DFT results

1. AsCuSr in No. 194: DFT-HSE06 calculated bandgap 0.53 eV
2. MoSb3Ti5 in No. 193: DFT-r2SCAN calculated bandgap 0.00 eV
3. AuBiLa7O32Ta7 in No. 1: r2SCANh calculated bandgap 2.03 eV
4. KO8Ta3 in No. 63: DFT-r2SCAN calculated bandgap 3.70 eV
5. ordered MgTe0.25Se0.75 in No. 215: DD-r2SCANH with spin-orbit coupling calculated bandgap 3.66 eV
6. Al4F30In4MgNi in No. 2: DD-RSH-CAM with spin-orbit coupling calculated bandgap 8.09 eV
7. GaInS3 in No. 36: DFT-HSE06 calculated bandgap 2.59 eV; vs experimental value: GaInS3 (P61): band gap = 2.73 eV (imaging spectroscopic ellipsometry)
8. Ca2GeI2Sr in No. 22: r2SCAN+rVV10 calculated bandgap 0.83 eV
9. Bi2Cu2O4Pb2SeTe in No. 99: DFT-HSE06 calculated bandgap 0.37 eV
10. Dy5Cr(BO3)6 in P-3: DFT-HSE06 (remark: 4f levels left out) calculated bandgap 5.10 eV
11. H3Mo3N in No. 164: DFT-r2SCAN calculated bandgap 0.00 eV
12. BiCuBr4 in I41/a: DFT-HSE06 calculated bandgap 2.38 eV